Within HSE06, In2Ni2Na in C2/m, No. 12 (lattice fixed to that of SrNi2In2) is found to have a calculated electronic band gap of 0.0 eV.
Within HSE06, SrTaO2 in C2/m is found to have a calculated electronic band gap of 0.0 eV.
Within r2SCAN, Ag3SO3F3 in R3, No. 146 is found to have a calculated smallest direct gap of 0.657 eV.
Mn4HfTi3 in Fmmm, No. 69 was studied in SevenNet-0 (machine-learned potential), where its bulk elastic modulus equals 174 GPa.
α-quartz silica was studied in r2SCAN, where its total (electronic + ionic) dielectric constant equals 4. When it is measured, the static permittivity is 4.3 (quartz, single crystal, low frequency).
Am2O2BrCl in P4mm (+1% biaxial strain in the (100) plane) was studied in r2SCAN, where its magnetization M equals 2.0 μB/atom.
Cu3Co in Cmcm, No. 63 (moments aligned ↑↑↓↓) was studied in HSE06, where its magnetization M equals 0.0 μB/atom.
Within HSE06, TaSc2PO8 in Cmmm, No. 65 (under an applied pressure of 6 GPa) is found to have a calculated smallest direct gap of 3.066 eV.
Co2P in Fm-3m was studied in r2SCAN, where its ΔHf equals -0.5 eV atom⁻¹. In experiments on Co2P (Pnma), the formation enthalpy is -45 kcal/mol (298 K).
MoP (molybdenum phosphide) in P6_3/mmc, No. 194 was studied in PET-OMat-S (machine-learned potential), where its ΔHf equals -0.6 eV atom⁻¹.
Within PET-MAD-S 1.6 (machine-learned potential), Sc6SiTe4S in C2/m is found to have a ΔHf of -1.4 eV atom⁻¹.
SrSnO3 (strontium stannate) in P6_3mc, No. 186 (under an applied pressure of 15 GPa) was studied in HSE06, where its calculated electronic band gap equals 4.6 eV. Experiment gives SrSnO3 (Pnma) at ambient pressure a band gap of 4.1 eV.
Within GFN1-xTB (tight binding), simple cubic silicon (+2.25% (001) biaxial strain) is found to have a mean atomic volume of 18 Å^3/atom. Experiment gives unstrained Si (Fd-3m) a volume of 20.02 Å³/atom (298 K, diffraction).
Within PBEsol, ZnHg2Be2Te5 in I-4m2, No. 119 is found to have a mean atomic volume of 28 Å^3/atom.
Within r2SCAN, CuIrTi2Hf2 in P4/mmm, No. 123 (-3.6% (001) biaxial strain) is found to have an out-of-plane strain ε⊥ for the (001) orientation of 4.455 %.
Within MACE-MPA-0 (machine-learned potential), ScZrNO2 in Imma is found to have a bulk elastic modulus of 185 GPa.